Calculated properties

| formula | symmetry | system | theory | result | experiment |
|---|---|---|---|---|---|
| CaPo | Fm-3m | - | r2SCAN+rVV10 | bulk modulus 37 GPa | - |
| Cu8Ga | I4/mmm | (411) surface | DFT (r2SCAN) | surface energy 1.60 J/m² | - |
| (112)-oriented AlZn7Ca2 surface | P-4m2 | - | DFT-PBEsol | surface energy 0.94 J/m² | - |
| (150)-oriented In4NiLa surface | Cmcm | spin-paired calculation | DFT (r2SCAN) | work function 3.86 eV | - |
| CuZn2AlSe4 | I-42m | - | derived from DFT (r2SCAN) | band gap of the r2SCAN run from which G0W0 starts 1.47 eV | - |
| SrRuO3 | Pnma | - | DFT (r2SCAN) | largest atomic moment 1.13 μB; magnetisation 0.38 T; size of the spin polarisation at Fermi level 100 %; lead of parallel spins over the best other order 81 meV per magnetic atom | ordered moment 1.4 μB (perovskite, for Ru, neutron diffraction), saturation magnetisation 0.2 T |
| ScRbS2 | R-3m | - | DFT (r2SCAN) | volume 24.4 Å³ per atom | volume 23.98 Å³/atom (293 K, diffraction) |
| triclinic Mg2B2O5 | - | - | DFT (r2SCAN) | density 2.92 g/cm³; energy above competing phases -17 meV/atom; cohesive energy 6.18 eV/atom | density 2.92 g/cm³ (triclinic) |
| Al2CS | R-3m | - | derived from r2SCAN and from diffusion Monte Carlo on cohesion (with LDA's fixed nodes) | cohesive energy per volume by diffusion Monte Carlo 0.324 eV/Å³ | - |
| CoSbAs | P21/c | - | PBEsol+DMFT at 600 K with a fixed double counting | magnetic ions' share of the states at the poorer edge of the gap by DMFT, taken as 0 if there is no gap or a wide band sets it 0.00 % | - |
| Be2ZnTe3 | Imm2 | - | DFT (r2SCAN) | magnetic moment 0.00 μB per atom | - |
| Co4Fe3Ge2 | P-3m1 | - | DFT (r2SCAN) | largest atomic moment 3.06 μB; magnetisation 1.62 T; size of the spin polarisation at Fermi level 41 %; lead of parallel spins over the best other order 104 meV per magnetic atom | - |